First-principles data

compound & space group & method & calculated band gap [eV] & expt. \\
\hline
Be$_8$BiCd$_8$Ge$_{16}$P$_{31}$ & P1 & r2SCANh & 1.54 & - \\
Ga2SiTe & I-42d & HSE06+D3 & 1.38 & - \\
CeO$_{24}$Zr$_{11}$ & Cm & HSE06 & 3.97 & - \\
Ag7Zn(P2O7)4 & C2 & HSE06 & 2.16 & - \\
O$_4$Sr$_2$Zr & Pbam & HSE06 & 5.11 & - \\
Ag2Ga2SeS3 & C2 & an optimally tuned hybrid with spin-orbit coupling & 2.34 & - \\
m-hafnium(IV) oxide & - & an optimally tuned hybrid with spin-orbit coupling & 6.39 & band gap = 5.7 eV (monoclinic) \\
YScO3 & Pnma & r2SCAN0 & 7.54 & YScO3 (amorphous): band gap = 6.0 eV (film) \\
chalcopyrite copper gallium ditelluride & - & HSE06 & 1.38 & band gap = 1.23 eV (chalcopyrite) \\
Ba$_2$BiInS$_5$ & Cmc2$_1$ & G0W0 with spin-orbit coupling & 2.45 & band gap = 1.55 eV (UV-vis-NIR optical absorption) \\
Li$_2$O$_2$Pt & Immm & HSE06 & 3.55 & - \\
BIBO & C2 & G0W0 with spin-orbit coupling & 5.83 & band gap = 4.55 eV (single crystal) \\